DFT results

HSEsol run on Hf15Co (Cmmm) finished: near-Fermi-level density of states (DOS, window half-width ≈ 0.4 eV) = 1.047 states/eV per atom
HSE06 hybrid DFT run on Hg3ZnSe3Te (Pm) finished: calculated minimum vertical band gap = 0.335 eV
AM05 run on OsNiF6 (R-3) (remark: doubtful: it includes the strain energy of another functional's geometry) finished: formation energy from the elements = -1.62 eV atom⁻¹
DFT (PBEsol) run on HfCo2Sn (P4_2/mmc), spins antiparallel between neighbouring (100) planes finished: volume = 14.7 Å3/atom [observed: HfCo2Sn (Fm-3m): volume 15.03 Å³/atom (diffraction)]
PBEsol+DMFT run on FeAlGe (P4/nmm) finished: largest screened d-shell local moment in the paramagnetic phase = 0.236 μ_B, largest instantaneous d-shell magnetic moment = 1.658 μ_B, effective mass enhancement = 1.331
DFT-LDA run on NiCuAl (Imma), at a pressure of 6 GPa finished: near-Fermi-level density of states (DOS, window half-width ≈ 0.2 eV) = 0.472 states/eV per atom
RPA@PBEsol run on MoCr4Al (F-43m) (remark: doubtful: it includes the strain energy of another functional's geometry) finished: formation energy from the elements = -0.01 eV atom⁻¹
r2SCAN meta-GGA run on La2CoAg (P2/m) finished: min. NN distance for Ag = 3.318 Å
r2SCAN meta-GGA run on Nb2Co8NiGa (P3m1) finished: near-Fermi-level density of states (DOS, window half-width ≈ 0.4 eV) = 1.020 states/eV per atom, spin polarization near the Fermi level = -39.66 %, largest single-site spin moment (m_max) = 1.918 μ_B
PET-OMat-S (machine-learned potential) run on MnFe5In4 (P4/mmm) finished: volume = 15.4 Å3/atom
r2SCAN meta-GGA run on ZnSe (P63/mmc) finished: near-Fermi-level density of states (DOS, window half-width ≈ 0.2 eV) = 0.077 states/eV per atom, energy relative to the P63mc (form 1) phase = 331.0 meV per atom
r2SCAN meta-GGA run on Nb3GaN (Cmcm) finished: volume = 14.5 Å3/atom
DFT (PBEsol) run on ordered Mg0.5Zn0.5O (Pmmn) finished: conduction-band effective mass = 0.27 m_e
DFT (PBEsol) run on Co6Al (R-3), at a pressure of 6 GPa finished: near-Fermi-level density of states (DOS, window half-width ≈ 0.2 eV) = 1.386 states/eV per atom, spin polarization near the Fermi level = -70.27 %, largest single-site spin moment (m_max) = 1.505 μ_B
DFT (PBEsol) run on InGa6N7 (R3m), uniaxial strain ε = -1.5% along [1-100] finished: calculated minimum vertical band gap = 0.636 eV
r2SCAN meta-GGA run on Sr2WAgO6 (C2/m) finished: formation energy from the elements = -2.37 eV atom⁻¹